Computed values

formula  symmetry  system  theory  remark  result  expt.
K2LiGaP2  Ibam  -  HSE06 hybrid DFT  -  calculated band gap 2.31 eV  -
NiCr2TiO6  #146  neutral Ti antisite on the Cr site (site 1 of 2), calculated in a cell of 40 atoms  DD-r2SCANH  -  calculated widest gap near the Fermi level 2.304 eV; calculated gap between filled and empty levels 0.000 eV; net spin moment of the cell 14 μB; largest spin moment on one atom 2.962 μB  -
Ir2ZnGa(110) slab  #123  6.4 Å slab  HISS  -  calculated band gap 0.00 eV  -
In2Ga2P3Sb  P3m1  Ge substituting for P (site 1 of 3), 1 in 12  WC  doubtful: it includes the strain energy of another functional's geometry  substitution energy 1.00 eV  -
LaSe2 (lanthanum diselenide)  #12  Sb at the Se position (4-fold site), 1 in every 20 substituted  HSE06 hybrid DFT  -  calculated widest gap near the Fermi level 0.798 eV; calculated gap between filled and empty levels 0.000 eV  LaSe2 (P21/c): band gap 1.06 eV (film, optical transmission)
Y2Rh3Au  #166  neutral Y antisite on the Au site, calculated in a cell of 24 atoms  r2SCAN meta-GGA  -  mean outward shift of the defect site's first shell of neighbours -0.011 Å; largest shift of a host atom 0.117 Å  -
D022 titanium trialuminide  #139  Sb at the Al position (site 1 of 2), 1 in every 27 substituted  AM05  -  density of states within about 0.4 eV of the Fermi level 0.399 states/eV per atom  -
Fr2HgF2Cl2  I4/mmm  (100) surface, 5.0 Å film  DFT (PBEsol)  -  surface energy 0.16 J/m2  -